trigonal Te [P3121]; r²SCAN+D4; computed lowest direct bandgap 0.367 eV; vs measured: band gap 0.32 eV (trigonal, quoted from earlier literature)
orthorhombic Ni2AuAg [#25]; r2SCAN; electronic density of states near the Fermi level (within about 0.2 eV) 1.043 states/eV per atom; average electron speed at the Fermi level 2.739 10⁵ m/s; spin polarization near EF -70.64 %; maximum site-projected spin moment 0.569 μB
SnSiO4 [F-43m]; MACE-MPA-0 (machine-learned potential) (remark: without LO-TO splitting); highest optical phonon frequency at Γ 1032 cm⁻¹
orthorhombic InAl2As3 [#21], +1.6% axial strain in the [010] direction; HSE06@PBE; computed VBM–CBM gap 1.75 eV